First-principles data

We ran an estimate of Eu²⁺'s light (r²SCAN+U ΔSCF and a learned potential's force constants, scaled to measurement) on calcium cyanamide (R-3m, rhombohedral) and found that its estimated energy of the Eu(II) 5d → 4f emission transition is 2.22 eV.